[SevenNet-l3i5 (machine-learned potential)] orthorhombic GeO8SiSnTi [Imm2, orthorhombic]: bulk modulus = 214 GPa
[PET-OMAD-S (machine-learned potential)] antifluorite Mg2Ge [Fm-3m]: bulk modulus = 49 GPa; vs measured: bulk modulus 54.6 GPa (single crystal, from measured single-crystal elastic constants)
[MACE-MPA-0+D3(BJ) (machine-learned potential)] wurtzite zinc sulfide [P63mc, hexagonal]: bulk modulus = 78 GPa; vs measured: bulk modulus 76 GPa (single crystal)
[PBE] wurtzite indium nitride [P63mc, hexagonal]: bulk modulus = 121 GPa; vs measured: bulk modulus 139 GPa (wurtzite, X-ray)
[PET-OMAD-S (machine-learned potential)] trigonal SnGe11 (tin germanide) [P3m1, trigonal]: bulk modulus = 58 GPa
[PBE] B2 AuLu [Pm-3m, cubic]: bulk modulus = 96 GPa
[PET-OMat-S (machine-learned potential)] tetragonal CrCuTe2 (chromium copper telluride) [P4/mmm, tetragonal]: bulk modulus = 63 GPa
[PBE+D3(BJ)] β-copper(I) bromide: bulk modulus = 51 GPa; vs measured: CuBr (F-43m): bulk modulus 38.7 GPa
[PET-OMat-S (machine-learned potential)] rhombohedral MgHgZn4S6 (magnesium mercury zinc sulfide) [R3m, rhombohedral]: bulk modulus = 62 GPa
[PBEsol] antiperovskite Sr3PbO [Pm-3m]: bulk modulus = 46 GPa
[SevenNet-l3i5 (machine-learned potential)] silicon-I: bulk modulus = 92 GPa; vs measured: bulk modulus 98 GPa (cubic diamond, 298 K)
[r2SCAN] CsCl-type cesium auride: bulk modulus = 14 GPa